GGA-PBEsol predicts that Pu3Sn in No. 99 has a density of states within about 0.4 eV of the Fermi energy of 3.283 states/eV per atom and a max. atomic spin moment m_s of 4.989 μ_B.
r2SCAN+D3(BJ) gives thiourea (thiocarbamide) phase VI (at 3 GPa) a unit-cell parameter a of 6.634 Å, a unit cell dimension b of 24.17 Å, a unit-cell parameter c of 5.391 Å, a density ρ of 1.755 g/cc, a mean NN distance of 1.140 Å and a minimum first-shell coordination distance d_min of N of 1.011 Å.
GFN1-xTB (tight binding) predicts that Ge3Si4C3 in No. 8 (remark: doubtful: the gap is so narrow that the bands may be crossed or inverted) has a calculated lowest direct band-gap energy E_dir of 0.078 eV.
MACE-MPA-0 (machine-learned potential) predicts that PbMnWO6 in No. 149 (remark: without LO-TO splitting) has a highest-frequency Γ mode without LO–TO splitting of 740 cm^-1.
GGA-PBEsol gives Lu2NiZnO6 in No. 12 a density ρ of 9.033 g/cc, a mean NN distance of 1.941 Å, a unit-cell parameter a of 9.144 Å, a unit cell dimension b of 5.194 Å, a unit-cell parameter c of 5.263 Å and a cell angle beta (conventional cell) of 123.0 °.
HSE predicts that NbRu2Co in No. 25 has a density of states within about 0.2 eV of the Fermi energy of 0.687 states/eV per atom.
r²SCAN predicts that YS2 in P21/c (remark: without LO-TO splitting) has a highest-frequency Γ mode without LO–TO splitting of 399 cm^-1.
r2SCAN+D3(BJ) gives C5H5NSe3 in P-1 (on the lattice of C5H5NTe3) a lowest zone-centre optic mode frequency (negative when imaginary) of 27.06 cm^-1.
HSE predicts that RbMnSb in No. 129 (on the lattice of RbMnAs) (remark: doubtful: this method may have relaxed the cell to another structure than the given one) has a calculated bandgap energy of 0.0 eV.
r²SCAN gives TaNbW2Co8 in No. 156 an incompressibility of 289 GPa.
r2SCAN+D3(BJ) predicts that C4H5BrN2O in P-1 (at 2 GPa) has a volume per atom of 10 A^3/atom. Experimentally, C4H5BrN2O (P-1) at ambient pressure has a volume of 11.53 Å³/atom (293 K, diffraction).
GGA-PBEsol predicts that MnCr3Ga4 in No. 123 has an incompressibility of 143 GPa.
r2SCAN+D3(BJ) gives Hg3GeO4 in No. 1 (+1.5% biaxial strain in the (100) plane) a m_e* of 0.60 m_e.
PBEsol+SOC gives HfPd2Co in No. 123 a density of states within about 0.2 eV of the Fermi energy of 0.706 states/eV per atom, a max. atomic spin moment m_s of 0.822 μ_B and a maximum on-site orbital magnetic moment (absolute value) of 0.055 μ_B.
r²SCAN gives TaVNi6 in Pmm2 (+3.6% biaxial strain in the (010) plane) a density of states within about 0.2 eV of the Fermi energy of 0.730 states/eV per atom, a ΔE vs. the undeformed cell of 37.86 meV per atom and an average in-plane normal stress (+ tensile, − compressive) of 14.12 GPa.
r²SCAN gives SrH2 in P63/mmc a calculated lowest direct band-gap energy E_dir of 3.464 eV.
MACE-MPA-0 (machine-learned potential) predicts that FeCoNi2B4 in Pm (-3% uniaxial strain along [100]) has a volume per atom of 8 A^3/atom.
PET-MAD-S 1.6 (machine-learned potential) predicts that Au2CuPbTe4 in I-42m has a volume per atom of 31 A^3/atom.
BEEF-vdW gives Pb4Sn2Te3Se3 in C2/m a calculated lowest direct band-gap energy E_dir of 0.421 eV.
RS-DDH gives H2TaNbO6 in No. 146 a calculated bandgap energy of 3.9 eV.
r²SCAN gives Ga7N5P2 in I-4m2 (+2% uniaxial strain along [001]) a calculated bandgap energy of 0.0 eV.
SCAN gives Rb2InBiBr6 in No. 146 a m_e* of 0.41 m_e.
HSE predicts that Ca2ZnO3 in No. 164 has a calculated bandgap energy of 4.7 eV.
revTPSS gives Y3Si in No. 166 (remark: doubtful: it includes the strain energy of another functional's geometry) a formation energy per atom of -0.2 eV per atom.